Simulation summary

compound & symmetry & observed & theory & result \\
\hline
hexagonal AuIRb₂ & P6̄m2, No. 187 & - & GGA-PBE & cell volume per atom 61 Å^3/atom \\
orthorhombic CoCs₂O₃ & Cmcm, No. 63 & - & r2SCAN+U+rVV10 & site magnetic moment (max.) 2.84 μ_B; magnetization 0.00 T; energy of the lowest non-ferromagnetic order relative to the ferromagnetic state -302 meV per magnetic atom \\
trigonal F₆HfRb₂ & P3̄m1, No. 164 & - & GGA-PBE & magnetic moment 0.0 Bohr magnetons per atom \\
orthorhombic GeNi & Pnma, No. 62 & volume 13.40 Å³/atom (diffraction) & r²SCAN & cell volume per atom 13 Å^3/atom \\